First-principles data

## FeGaO$_{2}$Cl$_{2}$, freestanding sheet
hybrid DFT (HSE06) results
largest local magnetic moment (spin contribution): 4.120 μ_B

## BaSrMnWO6 [F-43m], at 8 GPa
PBEsol+U results
largest local magnetic moment (spin contribution): 4.210 μ_B

## AgGeVO$_{5}$ [C2/c]
DFT (r2SCAN) results
largest local magnetic moment (spin contribution): 0.000 μ_B

## Cr4OTe3Cl4 [Pmm2]
HSEsol results
largest local magnetic moment (spin contribution): 3.600 μ_B

## CsCrP$_{2}$Se$_{7}$ [C2], +1% uniaxial strain along [100]
PBE0 results
largest local magnetic moment (spin contribution): 3.157 μ_B

## Mg$_{2}$Co$_{2}$Ta$_{2}$O$_{9}$ [P$\bar{3}$c1]
DFT (r2SCAN) results
largest local magnetic moment (spin contribution): 2.690 μ_B

## Hg4CoO5 [C2/m]
PBE+U results
largest local magnetic moment (spin contribution): 2.740 μ_B

## Bi$_{2}$V$_{2}$O$_{7}$ [Fd$\bar{3}$m]
PBE+U results
largest local magnetic moment (spin contribution): 1.060 μ_B

## wolframite-type NiWO$_{4}$, spins ferromagnetic
DFT (PBE) results
largest local magnetic moment (spin contribution): 1.555 μ_B
lab value: NiWO4 (P2/c): ordered moment = 2.25 μB (for Ni, by neutron diffraction, on a single crystal)

## EuMgSi [Pnma]
PBE+U results
largest local magnetic moment (spin contribution): 6.740 μ_B
lab value: ordered moment = 6.74 μB (for Eu, 5.5 K, neutron powder diffraction)

## Sr$_{2}$CoWS$_{6}$ [Fm$\bar{3}$m], at 8 GPa
rVV10 results
largest local magnetic moment (spin contribution): 0.741 μ_B

## Sc$_{2}$BiFeO$_{6}$ [Cm], +1% biaxial strain in the (001) plane
DFT (PBE) results
largest local magnetic moment (spin contribution): 4.300 μ_B

## VSnS4 [P3m1], -2.25% biaxial strain in the (0001) plane
DFT (r2SCAN) results
largest local magnetic moment (spin contribution): 1.249 μ_B

## GdCr$_{4}$Al$_{8}$ [I4/mmm]
PBE+U results
largest local magnetic moment (spin contribution): 6.920 μ_B

## V2O3F [C2/m]
DFT (r2SCAN) results
largest local magnetic moment (spin contribution): 1.840 μ_B

## Cs$_{2}$FeGe$_{2}$O$_{6}$ [C222$_{1}$]
DFT (r2SCAN) results
largest local magnetic moment (spin contribution): 3.580 μ_B

## AgCrS$_{2}$ [R3m], -1% biaxial strain in the (0001) plane
HSEsol results
largest local magnetic moment (spin contribution): 2.762 μ_B
lab value: unstrained AgCrS2 (R3m): ordered moment = 2.66 μB (for Cr, 1.5 K, neutron powder diffraction)

## Ti$_{2}$Ta$_{2}$Ni$_{2}$C [I$\bar{4}$m2]
DFT (PBE) results
largest local magnetic moment (spin contribution): 0.000 μ_B

## MnHg$_{2}$Te$_{3}$ [Cm], +1.5% shear strain between [010] and [001]
DFT (PBE) results
largest local magnetic moment (spin contribution): 4.702 μ_B
E$_{strain}$: 0.261 meV per atom
shear stress τ: 0.156 GPa

## Tl$_{2}$Co$_{2}$B$_{2}$O$_{7}$ [P$\bar{3}$1c]
PBE+U results
largest local magnetic moment (spin contribution): 2.650 μ_B

## CdMnSi2O6 [C2/c]
DFT (r2SCAN) results
largest local magnetic moment (spin contribution): 4.530 μ_B

## VO2(B) [C2/m]
HSEsol results
largest local magnetic moment (spin contribution): 0.820 μ_B

## Mn$_{2}$Sb$_{2}$Al$_{2}$O$_{9}$ [Pbam]
DFT (r2SCAN) results
largest local magnetic moment (spin contribution): 3.810 μ_B

## Mn$_{4}$CAs$_{2}$ [P$\bar{6}$2m]
DFT (PBE) results
largest local magnetic moment (spin contribution): 2.440 μ_B